Calculated properties

crystal; space group; system; functional; calculated Eg [eV]; experiment
Mn3BN3; No. 123; -; PBE; 0.00; -
beta-Mg2P2O7; No. 12; -; HSE06@PBE; 7.46; -
Rb2Li2AsBr; No. 160; cell parameters taken from K2Li2AsBr; HSEsol; 0.73; -
Pt2PdNiGe4; No. 6; under an applied pressure of 4.5 GPa; WC; 0.00; -
wurtzite SiGe; P63mc; -; PBE; 0.45; Si0.5Ge0.5 (alloy, amorphous): optical gap 1.43 eV (film, hydrogenated a-Si,Ge:H, about 50 at.% Ge, magnetron sputtered, Tauc plot)
Rb4GaVF12; No. 164; +3% axial strain along [0001] at fixed cross-section; HSE06; 2.91; -
TaSiC2; No. 160; -; r2SCAN; 0.00; -
cubic PbTiO3; Pm-3m; started as Pm-3m; WC; 1.57; -
CeO2; No. 136; -; B3LYP; 3.92; CeO2 (Fm-3m): band gap 3.2 eV (bulk)
rock-salt CaS; No. 225; -; HSE06; 3.35; band gap 4.41 eV
ordered Sc0.8In0.2N; No. 71; +2.4% uniaxial deformation along [001]; PBE0; 2.25; -
Y2Hf2O7 pyrochlore; -; -; PBE; 3.32; -
W2AuAl5; No. 123; +1% (001) biaxial strain; PBE; 0.00; -
MgBeZn2S4; No. 160; +2.4% axial strain along [1-100] at fixed cross-section; r2SCAN; 3.23; -
ordered Sn0.25Ge0.125Si0.625; No. 6; +4.5% (100) biaxial strain, out-of-plane dimension fixed; PBEsol; 0.00; -
TiRuO3; No. 161; -; GW (G0W0 from PBE); 1.03; -
W2AlN3; No. 156; -; PW91; 0.00; -
Na2SO4-V; -; +3% uniaxial deformation along [100]; HSE06@PBE; 7.24; -
BN; No. 187; -; GW (G0W0 from PBE); 5.82; optical gap 6.04 eV (deep-UV cryogenic micro-photoluminescence of the exciton)
NaAuH2O2; No. 6; cell parameters taken from NaAgH2O2; PBEsol; 0.00; -
AlBNAs; No. 187; +2% axial strain along [11-20] at fixed cross-section; optB88-vdW; 0.00; -
MnFeCo4Ni2; P3m1; +1% biaxial strain in the (0001) plane; LDA; 0.00; -
Co3NiCu; No. 160; -1.6% uniaxial deformation along [0001]; PBE; 0.00; -
orthorhombic tridymite (SiO2); No. 20; +2% uniaxial deformation along [010]; HSE06@PBE; 7.32; unstrained SiO2 (quartz, P3121): band gap 9.0 eV (approximate)